DFT results

crystal	symmetry	method	volume per atom [Å³/atom]	measured
spinel CdIn2Se4	No. 227	r²SCAN+rVV10	26.4	-
BaNdCr2O6	No. 225	DFT (PBE)	11.8	-
TlBiTe2	No. 12	r²SCAN+rVV10	34.3	-
Pb2Mn3Ge2O12	No. 148	r²SCAN+rVV10	13.7	-
BaAgP	No. 187	DFT (PBEsol)	25.1	BaAgP (P63/mmc): volume = 25.76 Å³/atom (diffraction)
CaPbS2	P4/nmm	r2SCAN meta-GGA	25.1	-
RbSbCl6	No. 15	DFT (PBE)	36.1	-
Na3Mn(CO3)As	P21	r2SCAN meta-GGA	15.9	-
Ti4Ni4Si7	No. 139	r2SCAN meta-GGA	12.8	-
Sc2NiC2	P4/mbm	r2SCAN meta-GGA	11.3	-
Be3B	P-3m1	DFT (PBE)	7.5	-
Li5O2(O2)	No. 12	r²SCAN+rVV10	8.9	-
Na2CuBe3P3	Imm2	DFT (PBE)	14.9	-
BaCu8As4	No. 87	DFT (PBE)	16.9	volume = 16.69 Å³/atom (diffraction)
gamma-CsPbI3	Pnma	r2SCAN meta-GGA	48.8	volume = 44.51 Å³/atom (295 K, diffraction)
Sm2Ir2Cd	No. 127	r2SCAN meta-GGA	22.2	-
TlCu2Br3	No. 36	r²SCAN+rVV10	26.5	-
Ca3Fe2O5Br2	No. 139	r²SCAN+rVV10	15.5	-
Li2TcO3	No. 12	DFT (PBE)	9.0	-
ThNF	No. 166	r2SCAN meta-GGA	15.7	-
CsAuBrCl2	No. 123	r²SCAN+rVV10	30.6	-
Rb3V2F9	No. 160	r²SCAN+U	16.7	-
Sr2ZrGeO6	No. 127	r2SCAN meta-GGA	12.5	-
La2PtSi3	No. 51	r2SCAN meta-GGA	22.0	-
Rb2NiPdF6	No. 225	DFT (PBE)	15.2	-
RbCoO2	No. 122	r²SCAN+U	16.1	-
Zr3RhO	No. 63	r2SCAN meta-GGA	16.8	-
As2Te10Cl4	No. 1	r²SCAN+D4	35.4	-
Zr3Ta2Si3C	No. 193	r2SCAN meta-GGA	15.9	-
NiPdF4	No. 119	r²SCAN+U	13.7	-
CoICl	Cc	r²SCAN+U	34.0	-
SbP6Se3	No. 1	r²SCAN+D4	26.7	-